Sn3O4 in P21/c | rev-vdW-DF2 | calculated direct gap Eg,dir 2.316 eV
Zr2SnSiO8 in No. 44 | r2SCAN | calculated direct gap Eg,dir 3.100 eV
Be2AsN3 in No. 36 | DD-RSH-CAM | calculated direct gap Eg,dir 6.301 eV
NaSrHfBiO6 in No. 216 | DD-PBE0 | calculated direct gap Eg,dir 3.710 eV
HgMg4Se2Te3 in No. 160, uniaxially strained by -1.6% along [11-20] | evGW0@r2SCAN | calculated direct gap Eg,dir 1.784 eV
Cd4HgS2Te3 in No. 8 | SCAN0 | calculated direct gap Eg,dir 1.753 eV
SnPt2S3Se3 in No. 156 | DD-RSH-CAM+SOC | calculated direct gap Eg,dir 1.443 eV
C6H4ClNO in P21 | HSE06+D3(BJ) | calculated direct gap Eg,dir 2.167 eV
SrSnTeO6 in No. 149 | QSGW | calculated direct gap Eg,dir 6.551 eV
Cu2CdGeSe3Te in No. 8 | HSE06 | calculated direct gap Eg,dir 0.775 eV
monoclinic benzene (C6H6), external pressure of 3 GPa | HSE06+D3 | calculated direct gap Eg,dir 5.179 eV
ordered InTe0.5Se0.5 in No. 187 | r2SCAN+D3(BJ) | calculated direct gap Eg,dir 0.404 eV
ordered Zr0.5Ti0.5O2 in No. 12 | PBE0 | calculated direct gap Eg,dir 5.336 eV [experimental value: Zr0.5Ti0.5O2 (alloy, Pbcn): band gap = 3.65 eV (diffuse reflectance at room temperature)]
InAlB2N4 in No. 156 | HSE03 | calculated direct gap Eg,dir 1.821 eV | median energy of optical transitions 9.489 eV
Ba4Zr3Se10 in I4/mmm | HSE06 | calculated direct gap Eg,dir 1.078 eV
C6H8N2O2 in P21/c, -1% biaxial strain in the (010) plane | r2SCAN0 | calculated direct gap Eg,dir 4.177 eV